DFT results

AuAlO2 (R3m) by vdW-DF2 -> heat of formation -1.73 eV per atom
rhombohedral SnHf$_3$Se$_8$ (No. 166) by BEEF-vdW (remark: doubtful: it includes the strain energy of another functional's geometry) -> heat of formation -1.02 eV per atom
tetragonal Ni$_2$RuTi$_2$Si$_5$ (No. 107), I4mm site ordering, fraction of unlike pairs = 56% by r2SCAN+rVV10 -> heat of formation -0.43 eV per atom
YScCu2O2Se2 (P4mm) by SCAN+rVV10 (remark: doubtful: it includes the strain energy of another functional's geometry) -> heat of formation -2.14 eV per atom
tetragonal TcAg$_2$FCl$_5$ (No. 107) by DFT-r2SCAN -> heat of formation -0.82 eV per atom
orthorhombic Hg$_3$PbS$_2$Se$_2$ (No. 25), Amm2 ordering by PET-OMAD-S (machine-learned potential) -> heat of formation -0.20 eV per atom
monoclinic Ti$_3$B$_2$O (No. 12) by MACE-MPA-0 (machine-learned potential) -> heat of formation -1.23 eV per atom
trigonal K$_{2}$TiN$_{2}$ (P-3m1) by DFT-PBEsol -> heat of formation -0.48 eV per atom
Li8ZrSnO8 (Amm2) by MACE-MPA-0 (machine-learned potential) -> heat of formation -2.24 eV per atom
trigonal Nb$_3$TiSi$_2$Sn$_2$ (No. 156) by DFT-PBEsol -> heat of formation -0.31 eV per atom
orthorhombic Rh$_5$Pd$_3$Ta (No. 44) by DFT-HSE06 -> heat of formation -0.31 eV per atom
triclinic In$_2$GeS$_5$ (No. 1) by DFT-r2SCAN -> heat of formation -0.53 eV per atom
trigonal InHgTeI (No. 156) by optB88-vdW -> heat of formation -0.51 eV per atom
rhombohedral GaPt (No. 166) by SevenNet-l3i5 (machine-learned potential) (remark: doubtful: it includes the strain energy of another functional's geometry) -> heat of formation -0.51 eV per atom; vs observed: GaPt (P213): formation enthalpy = -114.6 kJ/mol, or -0.5939 eV/atom (298 K, direct synthesis calorimetry)
hexagonal W$_3$Se$_4$ (No. 176) by DFT-HSE06 -> heat of formation -0.12 eV per atom
W6SnPb (Pm-3) by DFT-HSE06 (remark: doubtful: it includes the strain energy of another functional's geometry) -> heat of formation 0.62 eV per atom
trigonal BiCaAsO$_6$ (No. 149) by DFT-PBEsol -> heat of formation -1.60 eV per atom
hexagonal HfCuLa$_3$Se$_7$ (No. 173) by AM05 (remark: doubtful: it includes the strain energy of another functional's geometry) -> heat of formation -1.60 eV per atom
orthorhombic Au$_5$PtRhFe (No. 25) by rev-vdW-DF2 (remark: doubtful: it includes the strain energy of another functional's geometry) -> heat of formation 0.10 eV per atom
triclinic C$_{52}$H$_{46}$O$_4$ (No. 2) by DFT (LDA) (remark: doubtful: it includes the strain energy of another functional's geometry) -> heat of formation -0.08 eV per atom
AlSH (P1) by rev-vdW-DF2 -> heat of formation -0.67 eV per atom
Pd3FePt4 (P4/mmm) by OFR2 (remark: doubtful: it includes the strain energy of another functional's geometry) -> heat of formation -0.11 eV per atom
monoclinic MoVTi$_2$C$_4$ (No. 12) by r2SCAN+D3(BJ) -> heat of formation -0.72 eV per atom
AmOI, two-dimensional crystal by DFT-PBEsol -> heat of formation -2.47 eV per atom